PBE0 gives zircon TbVO4 a volume of 13.4 A^3/atom. In the lab, it shows a volume of 13.58 Å³/atom (diffraction).
PBE gives LaIn3 (space group Pm-3m, No. 221) a volume of 27.6 A^3/atom.